First-principles data

1. AlV2O4 (I4_1/amd, #141): DFT (PBEsol) maximum spin magnetic moment on a single atom 1.954 μB
2. CrF2 (P2_1/c, #14), (001) surface plane, d_slab = 11.8 Å: HSE06 hybrid DFT maximum spin magnetic moment on a single atom 3.773 μB
3. CrAgS2 (R3m, #160), (11-20) surface plane, d_slab = 6.9 Å: DFT (PBE) maximum spin magnetic moment on a single atom 2.943 μB
4. InAl5N6 (Cm), neutral Al vacancy (site 3 of 5), 24-atom cell: DFT (PBE) maximum spin magnetic moment on a single atom 0.757 μB
5. vacancy-ordered double perovskite PtCs2Cl6, neutral platinum vacancy, 36 atoms/cell: DFT (PBEsol) (remark: doubtful) maximum spin magnetic moment on a single atom 0.680 μB
6. InCo4Fe2Sb (R-3m, #166): DFT (PBE) maximum spin magnetic moment on a single atom 2.947 μB
7. VHfO4, two-dimensional structure: RPBE maximum spin magnetic moment on a single atom 1.025 μB
8. FeOCl (P2/c): rVV10 maximum spin magnetic moment on a single atom 3.323 μB
9. rhombohedral CrCl3 (R-3, #148): DFT-LDA maximum spin magnetic moment on a single atom 2.759 μB [experiment: ordered moment = 2.86 μB (for Cr, at 5.5 K, by neutron diffraction, on a single crystal)]
10. AlVLi2O4 (Pmmn, #59), (100) surface plane, d_slab = 10.1 Å: PBE+U maximum spin magnetic moment on a single atom 1.901 μB
11. A-type Sc2O3, substitutional nitrogen on the oxygen site (6-fold site), doped with 16.7% nitrogen: DFT (PBEsol) (remark: doubtful) maximum spin magnetic moment on a single atom 0.657 μB
12. CdCl2-type NiCl2 (R-3m, #166), two-dimensional structure, 2-layer: DFT-LDA maximum spin magnetic moment on a single atom 1.416 μB
13. ordered CuGa0.5Al0.5O2 (C2/m, #12), neutral copper vacancy, 32-atom supercell at +2.4% (10-10) epitaxial strain: DFT (PBEsol) maximum spin magnetic moment on a single atom 0.153 μB
14. Cu5SbAsO10 (P1, #1): r2SCAN meta-GGA maximum spin magnetic moment on a single atom 0.688 μB
15. Li6GeMoO8 (P2), F substituting for O (next to 5 Li and 1 Mo), 12.5% F: DFT (PBE) (remark: doubtful) maximum spin magnetic moment on a single atom 0.416 μB
16. VTiO3 (R-3, #148): DFT (PBEsol) maximum spin magnetic moment on a single atom 1.517 μB
17. C (Fd-3m, #227), neutral carbon self-interstitial, 54 atoms/cell: DFT (PBE) maximum spin magnetic moment on a single atom 0.274 μB
18. ordered Mg0.25Zn0.75Te (P-43m, #215), neutral magnesium vacancy, 32 atoms/cell: HSEsol maximum spin magnetic moment on a single atom 0.188 μB
19. MnCdTe2 (P3m1, #156), (11-20) surface plane, d_slab = 4.5 Å: HSE06 hybrid DFT (remark: not the ground state) maximum spin magnetic moment on a single atom 4.498 μB
20. CoSnO3 (R32): DFT (PBEsol) maximum spin magnetic moment on a single atom 2.567 μB
21. MnSbS2Br (C2/m, #12), (010) surface plane, d_slab = 3.8 Å: DFT (PBEsol) maximum spin magnetic moment on a single atom 4.333 μB
22. Mg16O15N (Im-3m): SCAN maximum spin magnetic moment on a single atom 0.488 μB
23. VOBr, two-dimensional structure: HSE06 hybrid DFT maximum spin magnetic moment on a single atom 1.517 μB
24. TiCoLi2O4 (C2/m, #12): r2SCAN meta-GGA maximum spin magnetic moment on a single atom 2.554 μB